Computed values

When AlRu$_3$SnY (space group P6$_3$/mmc) is calculated with LDA (VWN), the average DOS within approximately ±0.4 eV of the Fermi level is 1.139 states/eV per atom.

We ran HSE on Cr2As (space group Fm-3m) (remark: not the ground state) and found that its average DOS within approximately ±0.4 eV of the Fermi level is 0.383 states/eV per atom, its spin polarisation near the Fermi level is 89.60 % and its largest local magnetic moment (spin contribution) is 4.185 μB. When Cr2As (P4/nmm) is measured, the ordered moment is 1.34 μB (for Cr, the larger of two sites' moments, by neutron diffraction, on single crystals and powders).